Calculated properties

When RbCaPO4 [P21/m] is calculated with r²SCAN, the magnetic moment is 0.0 μ_B/atom.
We ran r2SCAN with the coupling to phonons on gamma-Nb4N3 [I4/mmm] and found that its electronic specific heat coefficient γ calculated with r2SCAN is 10.97 mJ/(mol K²).
We ran r²SCAN on Mg4Se3S [R3m, No. 160] and found that its calculated density is 3.00 g cm⁻³, its energy above the convex hull of competing phases is 19 meV atom⁻¹ and its energy of cohesion is 3.68 eV per atom.
We ran r²SCAN on YNiP2 [I-4m2, No. 119] and found that its formation enthalpy is -1.2 eV per atom.
When PbP2S6 [R3, No. 146] (light: sun, lifetime: 1, gap: G0W0, bands: semilocal) is calculated with G₀W₀@r2SCAN, with r2SCAN's spin-orbit correction, the computed absorber band gap in the cell is 1.06 eV.
We ran PET-OMat corrected by r2SCAN, by classical dynamics on ErCrF6 [Fm-3m] and found that its average linear thermal expansion coefficient from 300 to 800 K is 0.7 ppm/K.
When FeAl6Ge2 [P-62m, No. 189] is calculated with r²SCAN (remark: the magnetic order is undecided), the magnetic moment is 0.0 μ_B/atom.
When CaMgAsF [P4/nmm] is calculated with HSE06, the computed electronic band gap is 1.9 eV.
When Bi2O3 [P-42_1c, No. 114] is calculated with r2SCAN+rVV10, the formation enthalpy is -1.3 eV per atom. In experiments on Bi2O3 (monoclinic, P21/c), the formation enthalpy is -574 kJ/mol (298 K).
When TaMnPt6 [P4/mmm, No. 123] is calculated with r²SCAN, the mean atomic volume is 15 Å³/atom.
When Sr5Cr3F19 [P1, No. 1] is calculated with r²SCAN (remark: the magnetic order is undecided), the maximum on-site magnetic moment is 2.38 μB, the Js is 0.28 T and the energetic preference for ferromagnetism over the lowest-lying alternative ordering is 0.0 meV per magnetic atom.
When LiNi3AlO5(151) [C2/m, No. 12] is calculated with r²SCAN, the ionization energy is 4.7 eV.
When Cr2C [Pbcn, No. 60] is calculated with r²SCAN, the calculated density is 6.08 g cm⁻³, the energy above the convex hull of competing phases is 5 meV atom⁻¹, the energy of cohesion is 4.86 eV per atom and the N(EF) is 0.49 per eV per atom.
When Ba4InSbO8 [Cmmm, No. 65] is calculated with r²SCAN, the formation enthalpy is -2.6 eV per atom.
When TaCo2B2 [I4/mmm, No. 139] is calculated with r²SCAN, the modulus of elasticity in shear is 202 GPa and the E is 500 GPa.
When monoclinic Zn3(BO3)2 is calculated with HSE06, the computed electronic band gap is 4.8 eV.
When Mg8PdPt2 [Immm, No. 71] is calculated with r²SCAN (remark: the crystal is unstable), the reaction energy for release of solid Mg is -0.23 eV per Mg atom.
When NaLaO2 [R-3m, No. 166] is calculated with HSE06, the computed minimum direct energy gap is 5.82 eV, the calculated density is 4.98 g cm⁻³ and the energy above the convex hull of competing phases is 53 meV atom⁻¹.
When Li8Bi2Te [Immm, No. 71] is calculated with r²SCAN, the calculated density is 4.49 g cm⁻³, the energy above the convex hull of competing phases is 23 meV atom⁻¹ and the energy of cohesion is 2.53 eV per atom.
When Na6(PO4)2·H2O [C2/c, No. 15] is calculated with the RPA on the volume (on PBEsol's orbitals), the equilibrium volume V0 within the random phase approximation (RPA) is 11.31 Å³/atom. Experimentally, it has a volume of 11.35 Å³/atom (diffraction).
When stannite Cu2ZnGeSe4(001) is calculated with r²SCAN, the ionization energy is 4.8 eV.
When MnPtF6 [R-3] is calculated with r2SCAN+U, the bulk elastic modulus is 29 GPa.
When MnTl3(112) [P4_2/mnm, No. 136] is calculated with r²SCAN, the γ_surf is 0.5 J/m^2.
When the (101) surface of Zr3Ir [I-42m] is calculated with r²SCAN, the γ_surf is 1.8 J/m^2.
When chalcopyrite CdSnP2(110) [I-42d, No. 122] is calculated with r²SCAN, the ionization energy is 5.5 eV.
When layered LiRhO2(0001) is calculated with r²SCAN (remark: may be polar), the γ_surf is 2.0 J/m^2.
We ran r²SCAN on orthorhombic Ca2Ge(210) and found that its γ_surf is 0.8 J/m^2.
We ran r2SCAN+DMFT at 600 K with a fixed double counting, paramagnetic on Sc3FeAl3Ge2 [P-62m, No. 189] and found that its band gap of the paramagnetic state from DMFT is 0.0 eV, its mass enhancement m*/m from DFT+DMFT is 1.08, its maximum root-mean-square z component of the instantaneous local moment in DMFT is 1.68 μB and its largest long-time local moment (z component, paramagnetic DMFT) is 0.11 μB.
We ran PBEsol+DMFT at 600 K with a fixed double counting on Fe5Ga2Si [I4/mmm, No. 139] and found that its smaller of the magnetic-ion shares of the valence and conduction band edge states in DMFT, taken as 0 when no gap exists or a wide band sets it is 0.00 %.
We ran r2SCAN+U+rVV10 on Gd3CuO6 [P-1, No. 2] and found that its calculated density is 7.94 g cm⁻³ and its energy above the convex hull of competing phases is 23 meV atom⁻¹.
When SiNF(010) [Pmn2_1, No. 31] is calculated with r2SCAN+rVV10, the γ_surf is 0.2 J/m^2.
We ran r²SCAN on Al2TeSe2(110) [I4_1md, No. 109] (remark: may be polar) and found that its γ_surf is 0.6 J/m^2.